Calculated properties

According to HSE06, ZnGeN2 in R3m, rhombohedral has a theoretical minimum vertical band gap of 0.299 eV. In experiments on ZnGeN2 (Pna21), the band gap is 3.2 eV.
According to HSE06@PBE, BaSiO3 in Amm2 has a theoretical minimum vertical band gap of 5.287 eV.
At the PBEsol level, Rb6ClBr5 in C2/m, monoclinic (+1% equibiaxial strain in (100)) shows a theoretical minimum vertical band gap of 4.066 eV.
At the GW (G0W0@PBE) level, LiSrGaP2 in I-4m2, tetragonal (uniaxially strained by -1% along [110]) shows a theoretical minimum vertical band gap of 1.443 eV.
At the PBEsol level, Pb2SeTe in Pmc21, orthorhombic (+3% equibiaxial strain in (100)) shows a theoretical minimum vertical band gap of 0.681 eV. In experiments on unstrained PbSe0.5Te0.5 (alloy, Fm-3m), the band gap is 0.3 eV (300 K, optical gap).
At the HSE06 level, SnSi2O6 in C2, monoclinic shows a theoretical minimum vertical band gap of 5.455 eV.
At the HSE06@PBE level, MgZn3O4 in Pmm2 (-0.75% biaxial strain in the (001) plane) shows a theoretical minimum vertical band gap of 2.894 eV. Experimentally, Mg0.25Zn0.75O (alloy, wurtzite, P63mc) has a band gap of 3.8 eV (film, 300 K, optical absorption).
At the HSE06@PBE level, Sn5MgO6 in P4mm, tetragonal (+2.25% equibiaxial strain in (001)) shows a theoretical minimum vertical band gap of 2.098 eV.
According to HSE06@PBE, Al2PAs in R3m, rhombohedral (+2.4% equibiaxial strain in (0001)) has a theoretical minimum vertical band gap of 2.443 eV.
At the revPBE level, LuNbO4 in P-4m2 (on the lattice of ScNbO4) shows a theoretical minimum vertical band gap of 1.894 eV.
According to HSE06+D3(BJ)-ATM, wurtzite AlN in P63mc has a theoretical minimum vertical band gap of 5.385 eV. Measurements on it find a band gap of 6.2 eV (adamantine, 300 K).
According to r2SCAN, galena (PbS) in Fm-3m, cubic has a theoretical minimum vertical band gap of 0.703 eV. Measurements on it find a smallest direct gap of 0.41 eV (rocksalt, 300 K, direct).
According to HSE06@PBE, GeCSi2O8 in P3, trigonal has a theoretical minimum vertical band gap of 6.127 eV.
At the PBEsol level, SiGe in Imm2, orthorhombic (uniaxially strained by +1.6% along [100]) shows a theoretical minimum vertical band gap of 0.205 eV.
At the PBE0 level, cubic KNbO3 shows a theoretical minimum vertical band gap of 4.162 eV.
At the HSE06@PBE level, HfZr3O8 in Pm, monoclinic (-2.4% equibiaxial strain in (001)) shows a theoretical minimum vertical band gap of 6.286 eV.
According to WC, MgH4O2Cl2 in C2/m, monoclinic (under +2.25% shear between [001] and [010]) has a theoretical minimum vertical band gap of 5.519 eV.
At the HSE06@PBE level, CdAg6Cl8 in Fm-3m, cubic shows a theoretical minimum vertical band gap of 2.536 eV.
At the GFN1-xTB (tight binding) level, TiSi6C7 in R3m, rhombohedral (uniaxially strained by -1.5% along [0001]) shows a theoretical minimum vertical band gap of 0.875 eV.
At the HSE06 level, beta-Ge3N4 in P63/m, hexagonal shows a theoretical minimum vertical band gap of 3.460 eV.
According to AM05, Ba3SrNb2O9 in P-3m1, trigonal (uniaxially strained by +1% along [0001]) has a theoretical minimum vertical band gap of 3.062 eV.
According to MS2, CuAlAsBr in I212121, orthorhombic (+0.8% equibiaxial strain in (001)) has a theoretical minimum vertical band gap of 1.514 eV.
At the r2SCAN level, a 2D sheet of Hf2S3Se shows a theoretical minimum vertical band gap of 1.397 eV.
At the WC level, HfSiO4 in Cmmm shows a theoretical minimum vertical band gap of 1.863 eV.
At the PBE+D4 level, Cu2InGaO4 in P-3m1 (-1.2% biaxial strain in the (0001) plane) shows a theoretical minimum vertical band gap of 0.983 eV.
According to HSE06@PBE, a sheet of W3Se5S has a theoretical minimum vertical band gap of 2.276 eV.
According to LDA, orthorhombic La2TiO5 has a theoretical minimum vertical band gap of 3.476 eV.
At the HSE06@PBE level, gamma-Si3N4 in Fd-3m shows a theoretical minimum vertical band gap of 4.793 eV. Measurements on it find a band gap of 4.8 eV (cubic spinel, powder, soft X-ray absorption and emission spectroscopy).
At the HSE06@PBE level, HgBr2 in P42/nmc (-3% biaxial strain in the (001) plane, other dimensions held) shows a theoretical minimum vertical band gap of 2.324 eV. Experiment gives unstrained HgBr2 (Cmc21) a band gap of 3.6 eV (diffuse reflectance).
According to HSE06@PBE, Cd4SnGeSi2N8 in P1 (on the lattice of Zn4SnGeSi2N8) has a theoretical minimum vertical band gap of 2.997 eV.
According to PBE0, W2S3Se in Cm, monoclinic (+2% equibiaxial strain in (100)) has a theoretical minimum vertical band gap of 2.740 eV.
At the PBEsol level, KScTi2O6 in I-42m, tetragonal (at 3 gigapascals) shows a theoretical minimum vertical band gap of 2.076 eV.